GGA-PBEsol gives Y3TaO7 (space group C2221) (-1% uniaxial strain along [010]) a lattice constant a of 7.486 Å, a lattice parameter b of 10.33 Å, a unit-cell edge length c of 7.418 Å, a calculated density of 6.478 g/cc, an average nearest-neighbor distance of 2.086 Å and a shortest center-to-vertex distance in the Ta coordination polyhedron of 1.926 Å. Experimentally, Y3TaO7 (C2221) has a = 7.424, b = 10.476, c = 7.452 Å (diffraction, on the paper's own axes).

PET-OMAD-S (machine-learned potential) predicts that L12 Ag3Au has a volume per atom of 17 Å³ per atom.

GGA-PBEsol predicts that HfSi5N8 (space group Pm) (+3.6% biaxial strain in the (001) plane) has a volume per atom of 12 Å³ per atom.

MACE-MPA-0 (machine-learned potential) predicts that orthorhombic CN2Nb3 (space group Immm, No. 71) has a volume per atom of 11 Å³ per atom.

PBE+U gives ScMnBO4 (space group Pmc21) a largest on-site spin moment of 4.620 μ_B.

r²SCAN predicts that monoclinic Ge5N8Si (space group Pm, No. 6) (+1.6% biaxial strain in the (001) plane, other dimensions held) has a strain energy E_s of 8.620 meV/atom and an average in-plane stress (tensile positive) of 7.358 GPa.

PET-OMat-S (machine-learned potential) gives rhombohedral AsBGaSb (space group R3m, No. 160) (remark: without LO-TO splitting) a maximum zone-center phonon frequency (no LO-TO splitting) of 583 cm-1.

revTPSS predicts that tetragonal HfO4Sn (space group P-4m2, No. 115) (on the lattice of HfTiO4) has a calculated E_g^dir of 2.502 eV.

GGA-PBEsol predicts that CsCl-type AgZn has a lattice constant a of 3.119 Å, a calculated density of 9.485 g/cc and an average nearest-neighbor distance of 2.701 Å. Experimentally, it has a = 3.16 Å (β', B2, medium-temperature phase).

r²SCAN gives tetragonal BClHfN2 (space group I-4m2, No. 119) a volume per atom of 14 Å³ per atom.

HSE gives CuPt-ordered Ga2PAs (space group R3m) (+2.4% uniaxial strain along [0001], other dimensions held) a calculated VBM–CBM gap of 1.4 eV. As measured, unstrained Ga2PAs (alloy, F-43m) has a band gap of 2.0 eV (300 K).

rSCAN predicts that monoclinic barium selenite (space group P21/m, No. 11) has a calculated E_g^dir of 4.160 eV.

r²SCAN gives monoclinic Mo3N4Ti (space group C2/m, No. 12) a density of states within about 0.2 eV of the Fermi energy of 0.393 states/eV per atom.

r²SCAN+rVV10 predicts that orthorhombic CN2NbTi2 (space group Immm, No. 71) has a density of states within about 0.2 eV of the Fermi energy of 0.351 states/eV per atom.

MACE-MPA-0 (machine-learned potential) predicts that orthorhombic PdPtSi2 (space group Pmn21, No. 31) (+1% uniaxial strain along [100]) has a volume per atom of 15 Å³ per atom.

GGA-PBE predicts that monoclinic Ag2PdSn (space group Pm, No. 6) (+2% biaxial strain in the (001) plane, other dimensions held) has an average nearest-neighbor distance of 2.899 Å, a shortest center-to-vertex distance in the Pd coordination polyhedron of 2.840 Å and a maximum first-shell bond length around palladium of 3.194 Å.

r²SCAN gives tetragonal Ba2HfO6Ru (space group P4/mmm, No. 123) (+1.6% biaxial strain in the (001) plane, other dimensions held) (remark: not the ground state; doubtful) a strain energy E_s of 7.535 meV/atom.

HSE06@PBE predicts that CuAu-ordered AlGaN2 has a calculated E_g^dir of 4.372 eV.

MACE-MPA-0 (machine-learned potential) predicts that Mn3Fe3GaSi (space group R3m) (+1.5% uniaxial strain along [0001]) has a strain energy E_s of 2.341 meV/atom and a σ_uniaxial (tensile > 0) of 4.217 GPa.

LDA gives monoclinic Au9HgSn2 (space group C2, No. 5) (+1% biaxial strain in the (001) plane) a density of states within about 0.4 eV of the Fermi energy of 0.291 states/eV per atom.

r²SCAN+rVV10 gives monoclinic CuMnTe7V2 (space group C2, No. 5) a net spin moment of 0.4 μ_B/atom.

GGA-PBE predicts that SrMg4Al (space group P-6m2) (remark: doubtful: it includes the strain energy of another functional's geometry) has an E_f of 0.0 eV atom⁻¹.

r²SCAN gives orthorhombic CoMnNiPd (space group Pmm2, No. 25) a calculated VBM–CBM gap of 0.0 eV.

GGA-PBEsol predicts that monoclinic AlMo2Re2Zn (space group Cm, No. 8) has a lattice constant a of 9.465 Å, a lattice parameter b of 3.125 Å, a unit-cell edge length c of 6.274 Å, a calculated density of 12.46 g/cc, an average nearest-neighbor distance of 2.621 Å and an angle between the a and c axes of the conventional cell of 109.4 deg.